Simulation summary

We ran DFT-r2SCAN on tetragonal ScTiN2 (#123) (P = 10 GPa) and found that its calculated band gap is 0.00 eV.

We ran DFT-r2SCAN on rhombohedral AlYSc2O6 (#155) and found that its volume is 12.0 Å³ per atom.

When orthorhombic GeSiO4 (#65) (ε_biax = -3% in the (001) plane) is calculated with DFT-PBE, the energy relative to the unstrained cell is 21.29 meV/atom and the mean in-plane stress, positive in tension is -13.61 GPa.

When monoclinic Cu3GeO4 (#8) is calculated with DFT (LDA), the density of states within about 0.2 eV of the Fermi level is 0.544 states/eV per atom.

When purple gold (AuAl2) (under uniaxial strain of -1% in the [111] direction) is calculated with optB88-vdW (remark: without LO-TO splitting), the highest zone-center phonon frequency is 251 cm⁻¹.

We ran PBEsol+D3(BJ) on orthorhombic GaAl2N3 (#71) (under uniaxial strain of -0.8% in the [100] direction) and found that its hole mass (harmonic mean over directions) is 0.711 m_e.

We ran LAK on monoclinic Mg3ZnS4 (#12) (+2.4% biaxial strain in (010), no Poisson relaxation) and found that its mean electron effective mass is 0.37 electron masses.

When CrMnAs2 (P-3m1) is calculated with SevenNet-l3i5 (machine-learned potential), the shear modulus (Hill average) is 50.07 GPa, the Young's modulus (Hill average) is 128.8 GPa, the elastic constant C11 is 167.4 GPa, the elastic constant C12 is 94.86 GPa, the elastic constant C13 is 58.52 GPa and the elastic constant C33 is 153.6 GPa.

We ran r2SCAN+rVV10 on trigonal NbMoSe3S (#156) (ε_biax = +3% in the (0001) plane) and found that its density of states at the Fermi level is 0.517 states/eV per atom.

Experiment gives PdSi (Pnma) a formation enthalpy of -57.8 kJ/mol. When cubic PdSi (#216) is calculated with PW91, the formation energy is 0.02 eV per atom.

When hexagonal La2Ge (#194) is calculated with PW91, the density of states within about 0.2 eV of the Fermi level is 1.421 states/eV per atom.

When Co2NiSi6 (P-3m1) (+2.4% uniaxial strain along [0001]) is calculated with DFT-PBEsol, the density of states within about 0.2 eV of the Fermi level is 0.242 states/eV per atom.

We ran DFT (LDA) on a sheet of PbI2 and found that its calculated smallest direct gap is 2.764 eV.

We ran EAM (force field) on orthorhombic FePtNi6 (#25) (ε_biax = +0.5% in the (001) plane) and found that its volume is 11.2 Å³ per atom.

When unstrained AlAsO4 (P3121) is measured, the volume is 13.68 Å³/atom (diffraction). When α-AlAsO4 (ε_biax = +2% in the (0001) plane) is calculated with DFT-PBE, the volume is 15.0 Å³ per atom.

We ran DFT-PBE on hexagonal Y3Cr7B2 (#194) and found that its net magnetic moment is 0.01 μB per atom.

When Ni3Sn2Sb2 (C2/m) is calculated with DFT (LDA), the density of states within about 0.2 eV of the Fermi level is 0.403 states/eV per atom.

Experimentally, LaLuO3 (perovskite, Pnma) has an optical gap of 5.6 eV. We ran mBJ on trigonal LaLuO3 (#156) and found that its calculated band gap is 4.85 eV.

We ran DFT-PBE on Hf2ZrTiO8 (I-4) (+2.4% biaxial strain in the (100) plane) (remark: doubtful) and found that its hole mass (harmonic mean over directions) is 2.044 m_e.

When monoclinic Ni4In3Al3 (#10) (uniaxial ε_[100] = +2.4%, ε_⊥ = 0) is calculated with DFT-PBE, the mean distance to the nearest neighbour is 2.496 Å, the shortest distance from Ni to its first shell of neighbours is 2.413 Å and the longest distance from Ni to its first shell of neighbours is 2.834 Å.

We ran TPSS on Ta3W2Pt5 (P4/mmm) (-0.75% biaxial strain in the (001) plane) and found that its density of states within about 0.2 eV of the Fermi level is 0.691 states/eV per atom.

When TiMo2SnSe8 (C2/m) (-2% uniaxial strain along [001]) is calculated with GFN1-xTB (tight binding) (remark: doubtful: it relaxed to a cell whose proportions differ from the given one's by over 8%), the calculated band gap is 0.00 eV.

When monoclinic VPtS2Se2 (#12) (under uniaxial strain of +3% in the [001] direction) is calculated with r2SCAN+rVV10, the net magnetic moment is 0.22 μB per atom.

We ran DFT-PBEsol on a sheet of HfTaSe4 and found that its work function is 4.92 eV.

When Co2Ge (P63/mmc) at ambient pressure is measured, a = 3.914, c = 5.004 Å (X-ray diffraction). When Co2Ge (hexagonal, P63/mmc) at ambient pressure is measured, the density is 8.91 g/cm³ (theoretical). When hexagonal Co2Ge (#194) (P = 16 GPa) is calculated with DFT-PBEsol, the lattice constant a is 3.873 Å, the lattice constant c is 4.811 Å, the density is 10.12 g/cm³, the mean distance to the nearest neighbour is 2.292 Å and the mean distance from the Ge site to its 11 nearest neighbours is 2.432 Å.

We ran LAK on hexagonal WN (#194) and found that its density of states within about 0.2 eV of the Fermi level is 0.289 states/eV per atom.

When monoclinic CSi2N4 (#11) (under uniaxial strain of -1% in the [010] direction) is calculated with HSE06@PBE, the calculated smallest direct gap is 4.069 eV.

When orthorhombic DyLaNi2C4 (#38) is calculated with DFT-PBEsol, the lattice constant a is 7.491 Å, the lattice constant b is 4.509 Å, the lattice constant c is 5.970 Å, the density is 7.688 g/cm³, the mean distance to the nearest neighbour is 1.837 Å and the shortest distance from Ni to its first shell of neighbours is 1.934 Å.

When GaAl3P3As (Cm) (+1% biaxial strain in the (001) plane) is calculated with DFT-PBE, the hole mass (harmonic mean over directions) is 0.270 m_e.

We ran GFN1-xTB (tight binding) on monoclinic HfTi5C3N3 (#8) and found that its bulk modulus is 229 GPa.

When orthorhombic MgZnO2 (#65) is calculated with rSCAN (remark: doubtful: it includes the strain energy of another functional's geometry), the formation energy is -2.28 eV per atom.

When orthorhombic SnGeSi2O8 (#44) (under uniaxial strain of +1% in the [010] direction) is calculated with HSE06@PBE, the calculated smallest direct gap is 4.609 eV.